DFT results

Crystal	Symmetry	Case	Functional	Remark	Result	measured
Ca2YZn3	P4/mmm	(110) surface, 10.1 Å film	PBEsol	-	DOS within ~0.2 eV of E_F 0.775 states/eV per atom	-
rhombohedral Au5Sn	R32, no. 155	Ca(Au) defect (next to 10 Au and 2 Sn), substitution level 1/20	PBEsol	-	DOS within ~0.4 eV of E_F 0.301 states/eV per atom	-
monoclinic CdSn5Te5S	Cm, no. 8	-	WC	-	calculated energy gap 0.19 eV	-
monoclinic Rh2Co5RuNi4	Cm, no. 8	-	HSE06	-	DOS within ~0.4 eV of E_F 0.378 states/eV per atom; spin polarization around the Fermi energy -35.42 %; highest spin moment of any atom 2.275 Bohr magnetons	-
monoclinic Hf2ZrTiTe8	C2/m, no. 12	free-standing 2D crystal, 1L nanosheet	LDA	-	calculated energy gap 0.00 eV	-
Ni7SiAl8	I4/mmm	close pair	HSE03	-	DOS within ~0.4 eV of E_F 0.237 states/eV per atom	-
tetragonal Au9AgIn2	P4/mmm, no. 123	V(Au)^× defect (site 3 of 4), simulation box of 24 atoms	HSE06	-	DOS within ~0.4 eV of E_F 0.258 states/eV per atom	-
Pt4Ni2GeSi2	Pm	In substituting for Si (site 2 of 2), 1 in 8	r2SCAN+rVV10	-	DOS within ~0.4 eV of E_F 0.297 states/eV per atom	-
monoclinic InMnI3	C2/m, no. 12	(001)-oriented surface, 10.6-Å-thick slab	HSE06	not the ground state	calculated energy gap 3.28 eV	-
rhombohedral RuCo2Ni	R3m, no. 160	(11-20)-oriented surface, 7.6-Å-thick slab	PBEsol	-	surface energy per unit area 2.77 J/m^2	-
trigonal KCrS2	P-3m1, no. 164	(10-10)-oriented surface, 12.4-Å-thick slab	r2SCAN+SOC	-	magnetic moment per atom 0.75 μ_B/atom	-
tetragonal Ni4Zn	I4/m, no. 87	(110)-oriented surface, 7.8-Å-thick slab	PBEsol	-	magnetic moment per atom 0.32 μ_B/atom	-
orthorhombic HfRuNiZn	Pmmm, no. 47	Ti(Hf) defect, doped with 12.5% titanium	LDA	-	DOS within ~0.4 eV of E_F 0.283 states/eV per atom	-
AmCl3	P63/m	(10-10) surface, 12.7 Å film	HSE06	doubtful	CBM depth below vacuum 5.50 eV	-
tetragonal Au5Ag4	I4/mmm, no. 139	(100)-oriented surface, 13.0-Å-thick slab	PBEsol	doubtful	DOS within ~0.2 eV of E_F 0.237 states/eV per atom	-
triclinic Pb7SnSe3Te5	P1, no. 1	In(Pb) defect (site 2 of 7), substitution level 1/14	r2SCAN	-	lattice parameter along the a axis 4.509 Å; lattice constant b 7.803 Å; unit-cell edge length c 15.54 Å; mean distance between the dopant and its 6 nearest neighbours 3.100 Å; volumetric strain based on volume per atom -0.752 %	-
monoclinic AgCuS6	C2/m, no. 12	free-standing 2D crystal, number of layers: 2	HISS	-	calculated energy gap 0.00 eV	-
Sc2ZrIr9	P4/mmm	neutral Sc vacancy, 24-atom cell, from the pure elements	HSE06	doubtful: it includes the strain energy of another functional's geometry	formation energy E_f 5.73 eV	-
Ta2TiC3	P-3m1	N substituting for C (site 4 of 4), 1 in 24	HSE06	-	substitutional energy -0.77 eV	-
B-Ta2O5	-	(001)-oriented surface, 13.4-Å-thick slab	HSEsol	-	calculated minimum direct band gap 4.322 eV	bulk Ta2O5 (Amm2): band gap 4.0 eV (powder, diffuse reflectance)
B-Nb2O5	C2/c, no. 15	Ca(Nb) defect, substitution level 1/8	r2SCAN-L	-	calculated largest gap near E_F 1.560 eV; calculated HOMO-LUMO energy gap ΔE_HL 0.482 eV	undoped Nb2O5 (orthorhombic, Pbam): band gap 3.5 eV
tetragonal BaSr4Ca	P4/mmm, no. 123	-	PBEsol	-	volume per atom 50.5 Å^3/atom	-
monoclinic Ba4TeI4	C2/m, no. 12	(010)-oriented surface, 9.7-Å-thick slab	BEEF-vdW	-	E_vac − E_F 2.63 eV	-
orthorhombic FePd3Cu	Cmcm, no. 63	(110)-oriented surface, 7.6-Å-thick slab	vdW-DF-C09	doubtful	spin polarization around the Fermi energy -55.94 %	-
triclinic La6Sn2Te3S	P-1, no. 2	V(La)^× defect (next to 3 Sn and 3 Te), relative to the pure elements, supercell of 36 atoms	HSE06	doubtful: it includes the strain energy of another functional's geometry	formation energy E_f 3.99 eV	-
monoclinic La3Au2Si4	C2/m, no. 12	-	PBEsol	-	calculated energy gap 0.00 eV	-
Al4Zr2C5	R-3m	Mo substituting for Zr, 1 in 6	HSE06	-	substitutional energy 2.57 eV	-
rhombohedral BaMnO3	R3m, no. 160	-	PBEsol	-	calculated largest gap near E_F 1.306 eV; calculated HOMO-LUMO energy gap ΔE_HL 1.306 eV	-
orthorhombic Sc4Li2AlGa3	Amm2, no. 38	-	HSE06	-	DOS within ~0.4 eV of E_F 0.560 states/eV per atom; alloy formation enthalpy from the P4/mbm parent compounds Sc2LiGa2 and Sc2LiAl2 0.470 meV per atom	-
monoclinic ordered Hf0.5Ti0.5Si	C2, no. 5	-	PBEsol	-	volume per atom 15.7 Å^3/atom	-
orthorhombic Ta3ReSe8	Imm2, no. 44	-	r2SCAN	doubtful: it includes the strain energy of another functional's geometry	formation enthalpy -0.82 eV atom⁻¹	-
orthorhombic Ni5GeAs2	Immm, no. 71	-	PBEsol	-	calculated energy gap 0.00 eV	-